Calculated properties

Crystal & Symmetry & experimental value & Functional & Formation energy [eV atom⁻¹] \\
\hline
α-TeO2 & - & formation enthalpy -1.112 eV/atom (selected average of published calorimetric and EMF values) & r²SCAN+rVV10 & -1.1 \\
tetragonal LiMgTi4Pd4 & No. 123 & - & r²SCAN & -0.6 \\
tetragonal Li4Mn2P2S & No. 129 & - & r²SCAN & -1.0 \\
monoclinic OsO2 & No. 12 & OsO2 (P42/mnm): formation enthalpy -295.8 kJ/mol (298.15 K, solid-electrolyte emf with DSC heat capacity) & r²SCAN & -1.0 \\